[DFT (PBEsol)] HgMg3S3Te (space group R3m): E_form = -1.00 eV/atom
[MACE-MPA-0 (machine-learned potential)] Ga₅In₂P₄Sb₃ (space group R3m, #160): K0 = 52 GPa
[DFT (r2SCAN)] Hf₃MoC₃N (space group Amm2, #38): E_form = -1.11 eV/atom
[r2SCAN+D3(BJ)] Hf2Zr2NbS10 (space group P3m1), at 1 GPa: volume = 21.2 Å^3/atom
[PET-MAD-S 1.6 (machine-learned potential)] CuNb₁₃O₃₃ (space group C2/m, #12), +3% biaxial strain in the (100) plane: volume = 14.7 Å^3/atom; vs observed: unstrained CuNb13O33 (C2/m): volume = 14.04 Å³/atom (294 K, diffraction)
[vdW-DF-cx] ordered YP₀.₂As₀.₈ (space group Immm, #71), +2.4% biaxial strain in the (001) plane: DOS within ~0.2 eV of EF = 0.108 states/eV per atom
[MGGAC] PbGe₃ (space group P4̄m2, #115), -1% biaxial strain in the (110) plane: DOS within ~0.2 eV of EF = 0.016 states/eV per atom
[DFT (r2SCAN)] Ni₂PSb₂Cl (space group P2₁, #4): E_form = -0.25 eV/atom
[HSEsol] ZrNbC2 (space group P-3m1): elastic constant C33 = 555.2 GPa, elastic constant C44 = 240.0 GPa, Poisson's ratio νH in the Hill approximation = 0.198, longitudinal wave velocity of the polycrystalline aggregate = 8.941 km/s, polycrystalline transverse sound velocity = 5.487 km/s, Debye temperature ΘD from the average sound velocity = 793.5 K
[DFT (PBEsol)] Cu2ZnSnS4 (space group I-4), +1.6% biaxial strain in the (110) plane (remark: doubtful: the gap is so narrow that the bands may be crossed or inverted): computed direct band gap = 0.080 eV
[MACE-MPA-0 (machine-learned potential)] NaLi₂LuP₂ (space group P3̄m1, #164): Voigt–Reuss–Hill shear modulus = 43.80 GPa, Hill Young's modulus EH = 103.7 GPa, elastic constant C11 = 138.6 GPa, elastic constant C12 = 34.43 GPa, elastic constant C13 = 27.80 GPa, elastic constant C33 = 66.32 GPa
[DFT (r2SCAN)] Cr₂NiIr₅ (space group I4/mmm, #139): computed energy band gap = 0.00 eV
[LDA (VWN)] PoSbBr (space group P3m1, #156): computed direct band gap = 0.197 eV
[DFT (PBEsol)] Ti₄RuFe₃ (space group I4/mmm, #139), I4/mmm order with 50% unlike pairs: DOS within ~0.4 eV of EF = 0.469 states/eV per atom, configurational energy (P4/mmm ordering taken as zero) = 1.328 meV per atom
[DFT (r2SCAN)] Mg₂GeSe₄ (space group Fd3̄m, #227): volume = 23.0 Å^3/atom
[HSE06+D3] C₅FeO₅ (space group C2/c, #15), at 2 GPa: computed direct band gap = 4.822 eV